DFT results

Compound  Symmetry  System  experiment  Theory  Remark  Result
zirconium tin nitride (Zr₃Sn₃N₈)  Imm2, #44  -  -  DFT (PBE)  doubtful  one-third of the trace of the high-frequency dielectric tensor 9.074
Na₂Sb₂TeSe₃  Pm, #6  biaxial ε∥ = -2%, (001) plane  -  DFT (PBEsol)  doubtful  one-third of the trace of the high-frequency dielectric tensor 13.46; directionally averaged long-wavelength refractive index 3.669
BaZnOS  Cmcm  -  -  r2SCAN+D3(BJ)-ATM  -  one-third of the trace of the high-frequency dielectric tensor 4.753; directionally averaged long-wavelength refractive index 2.180
A-type La₂O₃  -  -  electronic permittivity 4 (refractive index squared), refractive index 1.89 (at 2000 nm)  DFT (r2SCAN)  -  one-third of the trace of the high-frequency dielectric tensor 4.485; directionally averaged long-wavelength refractive index 2.118; optical birefringence (extraordinary minus ordinary) -0.024
gallium nitride (GaN)  R3̄m, #166  -  GaN (hexagonal, P63mc): electronic permittivity 5.35 (298 K)  DFT (PBE)  doubtful  one-third of the trace of the high-frequency dielectric tensor 8.551
beta-Si₃N₄  P6₃/m, #176  initial space group P63/m  electronic permittivity 4  PBE+D3  -  one-third of the trace of the high-frequency dielectric tensor 4.250
potassium aluminum fluoride (KAlF₄)  I4̄m2, #119  -  -  r2SCAN+D4  -  one-third of the trace of the high-frequency dielectric tensor 1.770
sodium hydride (NaH)  Fm3̄m, #225  -  refractive index 1.47 (B1, at 589 nm)  DFT (r2SCAN)  -  one-third of the trace of the high-frequency dielectric tensor 2.877; directionally averaged long-wavelength refractive index 1.696; optical birefringence (extraordinary minus ordinary) 0.000
indium aluminum phosphide (InAl₂P₃)  Pmm2, #25  biaxial ε∥ = -2.4%, (010) plane  -  DFT (PBE)  doubtful  one-third of the trace of the high-frequency dielectric tensor 8.934; directionally averaged long-wavelength refractive index 2.989
Li₂SiO₃  Cmc2₁, #36  biaxial ε∥ = -0.8%, (100) plane  unstrained Li2SiO3 (Cmc21): refractive index 1.604 (greatest principal value)  DFT (PBE)  -  one-third of the trace of the high-frequency dielectric tensor 2.717; directionally averaged long-wavelength refractive index 1.648
Mg₄S₂SeTe  P3m1, #156  biaxial ε∥ = -3%, (0001) plane  -  DFT (PBE)  doubtful  one-third of the trace of the high-frequency dielectric tensor 4.719; directionally averaged long-wavelength refractive index 2.172
SrAgSF  P4/nmm, #129  uniaxially strained by -2.4% along [001]  -  DFT (PBEsol)  doubtful  one-third of the trace of the high-frequency dielectric tensor 5.365; directionally averaged long-wavelength refractive index 2.316
indium gallium aluminum phosphide (InGaAlP₃)  Imm2, #44  biaxial ε∥ = +2%, (001) plane  -  DFT (PBE)  doubtful  one-third of the trace of the high-frequency dielectric tensor 10.22; directionally averaged long-wavelength refractive index 3.196
Zn₂PI  P3m1, #156  -  -  DFT (PBEsol)  doubtful  one-third of the trace of the high-frequency dielectric tensor 7.487; directionally averaged long-wavelength refractive index 2.736
cadmium zinc sulfide (Cd₃ZnS₄)  P4̄3m, #215  -  -  DFT (PBEsol)  doubtful  one-third of the trace of the high-frequency dielectric tensor 6.422
Be₃HgS₂Te₂  R3m, #160  -  -  DFT (PBE)  doubtful  one-third of the trace of the high-frequency dielectric tensor 7.646
GeSiO₄  Cmmm, #65  cell parameters taken from HfSiO₄  -  DFT (PBE)  doubtful  one-third of the trace of the high-frequency dielectric tensor 4.955
InGaZnO4  R3m  -  InGaZnO4 (phase not stated): electronic permittivity 3.6  DFT (PBE)  doubtful  one-third of the trace of the high-frequency dielectric tensor 4.668; directionally averaged long-wavelength refractive index 2.161
fluorite CaF₂  -  +2.4% biaxial strain parallel to (001), zero out-of-plane strain  unstrained CaF2 (Fm-3m): electronic permittivity 2.04  DFT (PBE)  -  one-third of the trace of the high-frequency dielectric tensor 2.267
Cd4ZnS5  Imm2  -  -  DFT (PBE)  doubtful  one-third of the trace of the high-frequency dielectric tensor 6.201
indium aluminum nitride (InAlN₂)  P3m1, #156  uniaxially strained by -4.5% along [0001]  -  DFT (PBEsol)  doubtful  one-third of the trace of the high-frequency dielectric tensor 6.053
rock-salt CaS  -  -  -  DFT (LDA)  -  one-third of the trace of the high-frequency dielectric tensor 5.394; directionally averaged long-wavelength refractive index 2.322; optical birefringence (extraordinary minus ordinary) 0.000
Al₂AsSb  P4̄m2, #115  -  -  DFT (PBEsol)  doubtful  one-third of the trace of the high-frequency dielectric tensor 11.27; directionally averaged long-wavelength refractive index 3.357
aluminum nitride (AlN)  Fm3̄m, #225  under +1.2% shear between [001] and [110]  unstrained AlN (P63mc): electronic permittivity 4.6  PBE+D3(BJ)  -  one-third of the trace of the high-frequency dielectric tensor 5.145
rock-salt CsBr  -  -  CsBr (Pm-3m): electronic permittivity 2.78, refractive index 1.662 (single crystal)  DFT (PBEsol)  -  one-third of the trace of the high-frequency dielectric tensor 2.655; directionally averaged long-wavelength refractive index 1.630; optical birefringence (extraordinary minus ordinary) 0.000
zinc-blende MgO  -  -  MgO (Fm-3m): electronic permittivity 2.95 (table mostly at 300 K); MgO (periclase, Fm-3m): refractive index 1.74 (visible light)  DFT (PBEsol)  -  one-third of the trace of the high-frequency dielectric tensor 3.072; directionally averaged long-wavelength refractive index 1.753; optical birefringence (extraordinary minus ordinary) 0.000
gallium indium nitride (Ga₂InN₃)  P3̄m1, #164  -  Ga2InN3 (alloy, P63mc): electronic permittivity 5.48 (film, NIR-UV spectroscopic ellipsometry)  DFT (PBE)  doubtful  one-third of the trace of the high-frequency dielectric tensor 9.690; directionally averaged long-wavelength refractive index 3.113
zinc selenide (ZnSe)  F4̄3m, #216  cell parameters taken from ZnS  unstrained ZnSe (cubic, F-43m): electronic permittivity 5.9  DFT (PBEsol)  -  one-third of the trace of the high-frequency dielectric tensor 7.169
barium selenide (BaSe₃)  P4̄2₁m, #113  uniaxially strained by -1.5% along [100]  -  DFT (PBEsol)  doubtful  one-third of the trace of the high-frequency dielectric tensor 9.560; directionally averaged long-wavelength refractive index 3.092
3C-SiC  F4̄3m, #216  -  electronic permittivity 6.52 (3C, 300 K), refractive index 2.6 (zincblende); SiC (moissanite, P63mc): size of the birefringence 0.043 (synthetic)  DFT (PBE)  -  one-third of the trace of the high-frequency dielectric tensor 6.980; directionally averaged long-wavelength refractive index 2.642; optical birefringence (extraordinary minus ordinary) 0.000
hexagonal CdS  -  -  electronic permittivity 5.24, refractive index 2.506 (wurtzite, at 589 nm, 293 K)  DFT (PBE)  doubtful  one-third of the trace of the high-frequency dielectric tensor 6.124; directionally averaged long-wavelength refractive index 2.475
calcium zinc nitride (Ca₂ZnN₂)  I4/mmm, #139  uniaxially strained by +2.4% along [110]  -  DFT (PBE)  doubtful  one-third of the trace of the high-frequency dielectric tensor 6.286; directionally averaged long-wavelength refractive index 2.507